Calculated properties

Within PET-OMat-S (machine-learned potential), FeInO3 (P63/mmc) (under biaxial strain of -2% in the (0001) plane) is found to have an atomic volume of 12.0 A^3/atom. When unstrained FeInO3 (P63/mmc) is measured, the volume is 11.67 Å³/atom (296 K, diffraction).
Within CHGNet 0.3.0 (machine-learned potential), α-manganese monotelluride (P63/mmc) (remark: not the ground state) is found to have an atomic volume of 22.7 A^3/atom. Experimentally, it has a volume of 26.62 Å³/atom (diffraction).
Within MACE-MPA-0 (machine-learned potential), Mo3P (trimolybdenum phosphide) (I-42m) (uniaxially strained by -1.6% along [100]) is found to have an atomic volume of 14.2 A^3/atom. As measured, unstrained Mo3P (I-42m) has a volume of 14.46 Å³/atom (173 K, diffraction).
Bi2S3 (bismuth sulphide) (Pnma) (uniaxially strained by +1% along [010]) was studied in PET-MAD-S 1.6+D3(BJ) (machine-learned potential), where its atomic volume equals 25.0 A^3/atom. Measurements on unstrained Bi2S3 (Pnma) find a volume of 24.91 Å³/atom (diffraction).
Within EAM (force field), CuAgCo (Imm2) (under 1.5 GPa) is found to have an atomic volume of 13.5 A^3/atom.
Rh3AgPt (R3m) was studied in DFT-LDA, where its atomic volume equals 14.1 A^3/atom.
Within MACE-MPA-0 (machine-learned potential), CoMo2S4 (C2/m) (under biaxial strain of -2.25% in the (010) plane) is found to have an atomic volume of 14.9 A^3/atom. As measured, unstrained CoMo2S4 (C2/m) has a volume of 15.82 Å³/atom (diffraction).
Within SevenNet-l3i5 (machine-learned potential), rhombohedral Ca3SiO5 (R3m) is found to have an atomic volume of 14.0 A^3/atom. When it is measured, the volume is 13.10 Å³/atom (diffraction).
Within PET-OMat-S+D3(BJ) (machine-learned potential), ordered AlP0.2As0.8 (Cm) is found to have an atomic volume of 22.2 A^3/atom.
Within rigid-ion Morse (force field), MgGeO3 (magnesium metagermanate) (I4/mcm) (under 2.5 GPa) is found to have an atomic volume of 9.7 A^3/atom. Experimentally, MgGeO3 (C2/c) at ambient pressure has a volume of 10.88 Å³/atom (293 K, diffraction).
Within DFT (r2SCAN), Pt2Co3Si10 (I4/mmm) (under biaxial strain of -0.5% in the (100) plane) is found to have an atomic volume of 13.7 A^3/atom.
Within PET-MAD-S 1.6 (machine-learned potential), Hf2S3O (P21) is found to have an atomic volume of 18.8 A^3/atom.
Within PET-OMAD-S (machine-learned potential), SnSi2Ge3 (P3m1) is found to have an atomic volume of 23.5 A^3/atom.
Within DFT-LDA, Al2CrMn (Fm-3m) is found to have an atomic volume of 12.5 A^3/atom.
Within DFT (PBE), V2H (divanadium hydride) (C2/m) (under biaxial strain of -3% in the (001) plane) is found to have an atomic volume of 9.4 A^3/atom.
Within DFT (PBEsol), TaSiAs (P4/nmm) is found to have an atomic volume of 15.9 A^3/atom. In the lab, TaSiAs (P4/nmm) shows a volume of 16.03 Å³/atom (diffraction).
CuCe2S4 (I4/mmm) was studied in MACE-MPA-0 (machine-learned potential), where its atomic volume equals 20.8 A^3/atom.
Mg3Al2N4 (C2/c) (-2.25% biaxial strain in the (010) plane) was studied in PET-MAD-S 1.6 (machine-learned potential), where its atomic volume equals 10.6 A^3/atom.
Within PET-OMat-S (machine-learned potential), Ca3BN3 (P4/mmm) (+1.5% uniaxial strain along [100]) is found to have an atomic volume of 15.0 A^3/atom. As measured, unstrained Ca3BN3 (P4/mmm) has a volume of 14.78 Å³/atom (diffraction).
Within MACE-MPA-0 (machine-learned potential), Al3In2NP4 (Cm) (under biaxial strain of -1% in the (010) plane) is found to have an atomic volume of 19.9 A^3/atom.
CaCO3 (Ama2) was studied in DFT (r2SCAN), where its atomic volume equals 12.3 A^3/atom. Experimentally, it has a volume of 12.51 Å³/atom (293 K, diffraction).
Within DFT (r2SCAN), WMoCo6 (P-6m2) (at 10 GPa) (remark: doubtful) is found to have an atomic volume of 10.9 A^3/atom.
Within PBEsol+D3, Li2K2OI2 (I4/mmm) is found to have an atomic volume of 27.3 A^3/atom.
AgLiZnS2 (I-4m2) was studied in WC, where its atomic volume equals 16.9 A^3/atom.